First-principles data

CdZn3O4 (space group P-4m2) by MACE-MPA-0 (machine-learned potential) (remark: without LO-TO splitting) → top optical phonon 510 cm-1
VW2NbS8 (space group P3m1) by PBE+D3(BJ) (remark: doubtful: the average over energy may be far from the value at the Fermi level itself, and can even change the other way) → density of states within about 0.4 eV of the Fermi level 0.302 states/eV per atom, spin polarisation near the Fermi level -14.05 %
ScB5P6 (space group Amm2), on the lattice of AlB5P6 by PBE+D3(BJ) → density of states within about 0.4 eV of the Fermi level 0.172 states/eV per atom
Fe2Pt3Ni3 (space group Cmmm), +1.5% uniaxial strain along [010] by DFT-PBE → net moment 1.2 μB/atom
HfZrNbN3 (space group P3m1) by SevenNet-0 (machine-learned potential) → volume 12 Å³/atom
In2Ga3P5 (space group R3m) by DFT (LDA) → hole mass (harmonic mean over directions) 0.192 m_e
BaHgPb (space group C2/m), +4.5% biaxial strain in the (001) plane, other dimensions held by DFT-PBEsol → calculated band gap 0.0 eV
B2O3 (space group R-3c), +1% biaxial strain in the (0001) plane by DFT-r2SCAN (remark: doubtful) → hole mass (harmonic mean over directions) 1.915 m_e
Ta3TiSi8 (space group C222), +2.4% uniaxial strain along [010] by DFT-r2SCAN → density of states within about 0.4 eV of the Fermi level 0.286 states/eV per atom, energy relative to the unstrained cell 7.431 meV/atom, uniaxial stress, positive in tension 7.023 GPa
WMoS2Se2, two-dimensional crystal, +1.6% biaxial strain in its plane by DFT-PBE → energy relative to the unstrained cell 7.188 meV/atom, mean in-plane stress, positive in tension 2.281 N/m
B3 AlSb by PET-MAD-S 1.6 (machine-learned potential) → volume 30 Å³/atom; vs measured: volume = 28.86 Å³/atom (diffraction)
HfGeO4 (space group Pmn21), -1.6% biaxial strain in the (001) plane by PET-MAD-S 1.6 (machine-learned potential) → volume 17 Å³/atom; vs measured: unstrained HfGeO4 (I41/a): volume = 10.34 Å³/atom (diffraction)
CdSnO3 (space group R3c) by HSE06@PBE → calculated band gap 2.3 eV; vs measured: CdSnO3 (Pnma): band gap = 3.0 eV (powder)
WVN2 (space group P63/mmc), +1.2% uniaxial strain along [11-20] by LAK → density of states within about 0.2 eV of the Fermi level 0.256 states/eV per atom
ScZn5 (space group P6/mmm) by DFT-PBE → energy of formation -0.2 eV/atom
Hf2Zr4CB5 (space group P3m1), -3% uniaxial strain along [0001] by DFT-PBEsol → density of states within about 0.4 eV of the Fermi level 0.503 states/eV per atom, energy relative to the unstrained cell 7.364 meV/atom, uniaxial stress, positive in tension -5.371 GPa
AuScSe2 (space group P3m1) by DFT-PBEsol → energy of formation -0.9 eV/atom
cubic perovskite BaZrO3 by revPBE (remark: doubtful) → hole mass (harmonic mean over directions) 1.262 m_e
PdCoOS (space group R3m), -2.4% uniaxial strain along [0001] by DFT-PBEsol → energy relative to the unstrained cell 8.844 meV/atom, uniaxial stress, positive in tension -9.532 GPa
Ti3Co2Si3 (space group P63/mcm) by DFT-PBE → lattice constant a 7.060 Å, lattice constant c 4.901 Å
W3Mo (space group R-3m) by DFT-r2SCAN → density of states within about 0.2 eV of the Fermi level 0.432 states/eV per atom, mean Fermi velocity 8.112 10⁵ m/s
B4Ge (space group R-3m) by DFT (LDA) (remark: doubtful) → density of states within about 0.4 eV of the Fermi level 0.046 states/eV per atom
LaYSc2O6 (space group P-3m1), +3% biaxial strain in the (10-10) plane by mBJ → calculated band gap 4.4 eV
InGaTe3 (space group R32) by DFT-PBE (remark: doubtful: it includes the strain energy of another functional's geometry) → energy of formation -0.2 eV/atom
zinc-blende GaP (space group F-43m), -2% uniaxial strain along [110] by PBE0@PBE → calculated smallest direct gap 3.403 eV; vs measured: unstrained GaP (F-43m): smallest direct gap = 2.76 eV (300 K)
LaYIn2O6 (space group P3m1) by DFT-PBEsol → volume 13 Å³/atom
Fe4CoPt5 (space group P4/mmm), -1.5% uniaxial strain along [100] by PET-OMat-S (machine-learned potential) → energy relative to the unstrained cell 4.086 meV/atom, uniaxial stress, positive in tension -6.995 GPa
InGa6Sb7 (space group R3m) by PET-OMAD-S (machine-learned potential) → bulk modulus 46 GPa
ScPb2TaO6 (space group Amm2), +3.6% biaxial strain in the (010) plane, other dimensions held by DFT-PBEsol → calculated band gap 2.9 eV
CdS (space group P63mc), -1.5% uniaxial strain along [0001] by HSE06@PBE → calculated smallest direct gap 2.041 eV; vs measured: unstrained CdS (sphalerite, F-43m): band gap = 2.4 eV
LaRh3Si2 (space group P6/mmm) by DFT-PBEsol → volume 16 Å³/atom
Sn3Ge4Se4Te3 (space group R3m), +1.6% biaxial strain in the (0001) plane by DFT-PBEsol → volume 26 Å³/atom